[r2SCAN+rVV10] Tl4As2S5 (space group Cm): V/N = 26.9 A^3/atom
[r2SCAN+U] ZnCo2O4 (zinc cobaltite) (space group Fd-3m, #227): V/N = 9.4 A^3/atom
[DFT (r2SCAN)] ordered Cd0.25Zn0.75O (space group P3m1, #156): V/N = 12.8 A^3/atom
[r2SCAN+rVV10] K5ThF9 (space group Cmc21, #36): V/N = 17.1 A^3/atom; vs measured: volume = 18.11 Å³/atom (diffraction)
[DFT (r2SCAN)] Mg2HgTe3 (space group P3m1, #156): V/N = 34.3 A^3/atom
[r2SCAN+rVV10] Sc5Sb2 (space group Cmcm, #63): V/N = 23.2 A^3/atom
[r2SCAN+U] KZrVF7 (space group Pnna, #52): V/N = 14.0 A^3/atom; vs measured: volume = 14.17 Å³/atom (diffraction)
[DFT (r2SCAN)] BaZn2O3 (space group Pna21, #33): V/N = 14.8 A^3/atom
[DFT (r2SCAN)] Sc5SbTe4 (space group R-3m, #166): V/N = 25.6 A^3/atom
[DFT (r2SCAN)] InSnO3 (space group P-31m): V/N = 17.1 A^3/atom
[r2SCAN+rVV10] ordered Hg0.25Cd0.75Se (space group P-43m, #215): V/N = 28.5 A^3/atom
[DFT (r2SCAN)] ThHfN2 (space group I41/amd, #141): V/N = 14.5 A^3/atom
[DFT (r2SCAN)] ThSc2Co9 (space group R-3m, #166): V/N = 13.9 A^3/atom
[DFT (r2SCAN)] Ca2ZnGe3 (space group P6/mmm, #191): V/N = 22.1 A^3/atom
[DFT (r2SCAN)] perovskite BiRhO3: V/N = 12.2 A^3/atom
[DFT (r2SCAN)] BaNb2O6 (space group C2221): V/N = 13.8 A^3/atom; vs measured: volume = 13.76 Å³/atom (diffraction)
[r2SCAN+rVV10] Ba4In2O6(O2) (space group P4/mmm, #123): V/N = 17.3 A^3/atom
[r2SCAN+rVV10] wurtzite mercury selenide (space group P63mc, #186): V/N = 29.0 A^3/atom; vs measured: HgSe (F-43m): volume = 28.15 Å³/atom (diffraction)
[DFT (r2SCAN)] Au2Cd3In (space group P3m1, #156): V/N = 22.0 A^3/atom
[DFT (r2SCAN)] MoFe2B4 (space group Immm): V/N = 8.4 A^3/atom; vs measured: volume = 8.47 Å³/atom (diffraction)
[DFT (r2SCAN)] LaRh3P (space group I4mm): V/N = 17.3 A^3/atom
[DFT (r2SCAN)] Nd3Pd6Sb5 (space group Pmmn, #59): V/N = 21.8 A^3/atom
[DFT (r2SCAN)] CaAg2S2 (space group P-3m1, #164): V/N = 20.7 A^3/atom
[r2SCAN+rVV10] LaMnC (space group P4/nmm, #129): V/N = 17.4 A^3/atom